With DFT (LDA), we obtain for SnTiSe4 (#156) (+0.75% strain applied along the [0001] axis) a volume of 22.7 Å^3/atom.
With MACE-MPA-0 (machine-learned potential), we obtain for CsKSnCl6 (F-43m) (-2.4% uniaxial strain along [001]) a volume of 31.9 Å^3/atom.
Calculations on B2 cobalt aluminide with DFT-r2SCAN yield a volume of 11.3 Å^3/atom.
With r2SCAN+D3(BJ), we obtain for H12CuSiN2O6 (#2) a volume of 6.6 Å^3/atom.
With DFT-PBEsol, we obtain for ordered Ge0.75Si0.25 (#160) a volume of 22.5 Å^3/atom.
Calculations on M'-yttrium tantalate with MACE-MPA-0 (machine-learned potential) yield a volume of 12.7 Å^3/atom. In the lab, it shows a volume of 12.22 Å³/atom (diffraction).
With DFT-PBEsol, we obtain for Sc2LuLaO6 (#155) a volume of 12.5 Å^3/atom.
Calculations on TiTaC2 (#123) with PET-OMat-S (machine-learned potential) yield a volume of 10.7 Å^3/atom.